DFT results

Formula & lab value & Functional & Result \\
\hline
spinel HgAl$_2$S$_4$ & - & G0W0 with spin-orbit coupling & computed band gap 2.7 eV \\
cristobalite-like BPO$_4$ & bulk modulus 56 GPa (powder, high-pressure X-ray diffraction) & r2SCAN+rVV10 & bulk modulus 67 GPa \\